First-principles data

BeCO3 (Ama2); DFT-r2SCAN; volume 10 Å³/atom
K2HgSe2 (I4/mmm); r²SCAN+rVV10; volume 37 Å³/atom
lead bromide (P321); DFT-r2SCAN; volume 31 Å³/atom [lab value: PbBr2 (Pnma): volume = 30.32 Å³/atom (diffraction)]
As2Cs2Ga2O7 (P-3m1); DFT-HSE06; calculated least direct gap 5.49 eV
3R-molybdenum diselenide (R3m); DFT-HSE06; calculated band gap 1.4 eV [lab value: MoSe2 (3-layer polytype, R3m): optical gap = 1.51 eV (nanostructure, 2 layers, photoluminescence)]
Hg2O12S3Zn2 (P1); the Bethe-Salpeter equation (on r²SCAN's bands); binding energy of the lowest singlet exciton by the Bethe-Salpeter equation 1.225 eV; height of the first bright exciton above the lowest singlet 0.000 meV; separation of the lowest singlet from the first that isn't dark 0.000 meV; total oscillator strength of the first bright exciton 0.46 per nm³; best-polarised oscillator strength of the first bright exciton 1.4 per nm³; height of the lowest singlet exciton above the lowest triplet 654.8 meV
RbCd4As3 (R-3m); DFT-HSE06; calculated band gap 0.1 eV
PtY2Zn (Fm-3m); DFT-PBEsol; magnetic moment 0.0 μB/atom
Br3ClZn (P3112); r²SCAN+rVV10; volume 31 Å³/atom
antifluorite beryllium carbide; DFT-r2SCAN; density 2.47 g/cm³; energy above competing phases -289 meV/atom; cohesive energy 5.36 eV/atom [lab value: density = 2.42 g/cm³, cohesive energy = 5.12 eV per atom (cubic, atomization energy from thermochemical data at 298 K)]
tantalum borate (I41/a); DFT-r2SCAN; magnetic moment 0.0 μB/atom
Li2MgPbS4 (Pmn21); DFT-r2SCAN; magnetic moment 0.0 μB/atom